Compound & Space group & System & Theory & Remark & Result & lab value \\
\hline
Zr3AsSe3 & Pm-3m, No. 221 & - & DFT (r2SCAN) & - & formation energy -1.4 eV per atom & - \\
TeBr2F2 & Fmm2 & - & DFT (r2SCAN) & - & formation energy -1.2 eV per atom & - \\
rhombohedral yttrium oxychloride & - & - & hybrid DFT (HSE06) & - & theoretical band gap 5.8 eV & - \\
SrScSbTe & P4/mmm, No. 123 & - & r2SCAN+rVV10 & - & density 5.15 g/cm³; energy above competing phases 252 meV/atom; cohesive energy 4.20 eV/atom; states at Fermi level 0.03 per eV per atom & - \\
Ti2AsTe2 & R-3m, No. 166 & - & rev-vdW-DF2 & - & net magnetic moment 0.0 μB per atom & - \\
CdHTeF & P6_3, No. 173 & - & DFT (r2SCAN) & - & volume 24 Å³ per atom & - \\
MgCdSn2P4 & P222_1, No. 17 & - & r2SCAN with independent particles and r2SCAN's gap, where absorption reaches 1 per μm & - & photon energy at which absorption reaches 1 per μm 1.39 eV & - \\
Na2Sb(AsF6)F6 & P-3 & - & a symmetry test for piezoelectricity & - & largest harvesting figure e31,f²/ε 0.0 GPa; hydrostatic piezoelectric coefficient 0.0 pC/N; largest piezoelectric shear coefficient 0.0 pC/N; largest coupling of a shear thickness vibration 0.0 % & - \\
Mg3Zn & Cmcm, No. 63 & - & DFT (r2SCAN) & - & share of sunlight that a flat surface absorbs 15 %; plasmonic quality −ε1/ε2 at 300 nm 4.71; reflectance at 300 nm 87 %; transmittance of daylight through a film 10 nm thick 16 % & - \\
Cs3Cu3Sb2 & R-3m, No. 166 & - & r2SCAN+rVV10 & - & density 5.12 g/cm³; energy above competing phases 109 meV/atom; cohesive energy 2.82 eV/atom & - \\
LiPbLaCl6 & P3, No. 143 & - & r2SCAN+rVV10 & without LO-TO splitting & highest zone-center phonon frequency 248 cm⁻¹ & - \\
defect chalcopyrite cadmium gallium telluride & - & - & DFT (r2SCAN) & - & electronic permittivity by r2SCAN 8.71 & - \\
Hg3Se2Br2 & I2_13, No. 199 & - & r2SCAN+rVV10 & - & net magnetic moment 0.0 μB per atom & - \\
ZrNbC & Pnma, No. 62 & - & DFT (PBEsol) & - & density 7.15 g/cm³; states at Fermi level 0.55 per eV per atom & - \\
Cs2ZrF6 & Fm-3m & - & DFT (r2SCAN) & - & volume 22 Å³ per atom & Cs2ZrF6 (P-3m1): volume = 19.81 Å³/atom (diffraction) \\
NiAs-type magnesium selenide & P6_3/mmc, No. 194 & - & hybrid DFT (HSE06) & - & net magnetic moment 0.0 μB per atom & - \\
W2O5Cl2 & Cmm2 & gap: own, wavelength: 589, thickness: 500 & r2SCAN+U+rVV10 & - & birefringence at 589 nm 1.636 & - \\
BaSb3 & Pm-3m & - & r2SCAN+rVV10 & - & net magnetic moment 0.0 μB per atom & - \\
Cs2TlBiCl6 & Fm-3m, No. 225 & - & r2SCAN+rVV10 & - & density 4.09 g/cm³; energy above competing phases 34 meV/atom; cohesive energy 3.14 eV/atom & - \\
SD-Li2PO2N & - & - & hybrid DFT (HSE06) & - & theoretical band gap 7.6 eV & - \\
Sm2Ge2O7 & P21/c & - & DFT (r2SCAN) & 4f moments left out & net magnetic moment 0.0 μB per atom & - \\
AcTc2Si2 & I4/mmm & - & PBEsol with the coupling to phonons & - & Sommerfeld coefficient γ 24.74 mJ/(mol K²) & - \\
LaHgI3Br2 & Pm, No. 6 & - & r2SCAN+rVV10 & - & formation energy -1.3 eV per atom & - \\
CaYPS & P4/mmm, No. 123 & - & GW (G0W0@r2SCAN) & - & theoretical band gap 0.7 eV & - \\
Lu3BC3 & P4/mmm, No. 123 & - & hybrid DFT (HSE06) & - & theoretical band gap 0.0 eV & - \\
SrSc2S4 & Cmcm & - & a calculation of effective masses (r2SCAN on HSE06's structure, without spin-orbit coupling) & - & mean hole mass 1.04 mₑ; density-of-states mass of the electrons 0.69 mₑ; electron mass in the lightest direction 0.35 mₑ; electron mass in the heaviest direction 1.34 mₑ; electrons' distance to the next band at their edge 0.35 eV; density-of-states mass of the holes 1.28 mₑ & - \\
antiperovskite La3SnC & - & - & linear response in r2SCAN & - & electron-phonon coupling λ 0.79 & - \\
calcium metaniobate & P-3, No. 147 & - & DFT (r2SCAN) & - & net magnetic moment 0.0 μB per atom & - \\
trigonal HfMo2O8 & P-3m1 & - & PBE0 & - & net magnetic moment 0.0 μB per atom & - \\
ScIr3C & Pm-3m, No. 221 & - & DFT (r2SCAN) & - & density 15.17 g/cm³; energy above competing phases 330 meV/atom; cohesive energy 6.87 eV/atom; states at Fermi level 0.36 per eV per atom & - \\
thorium diselenide & Pnma, No. 62 & - & DFT (PBEsol) & - & mean width of the phonons, as a share of their frequency, at 300 K by the Boltzmann equation in PBEsol 2.2 %; lattice thermal conductivity in PBEsol at 300 K in the worst direction 1.36 W/(m K); ratio of the lattice thermal conductivity in PBEsol at 300 K in the best direction to that in the worst 1.4; lattice thermal conductivity in its best direction at 300 K by the Boltzmann equation in PBEsol 1.85 W/(m K); free path beyond which half of the heat is carried at 300 K by the Boltzmann equation in PBEsol 17.5 nm; mean lattice thermal conductivity with one isotope of each element at 300 K by the Boltzmann equation in PBEsol 1.60 W/(m K) & - \\
KCu2Se2 & I4/mmm & compare: unasked & DFT-LDA & - & theoretical band gap in LDA 0.00 eV & - \\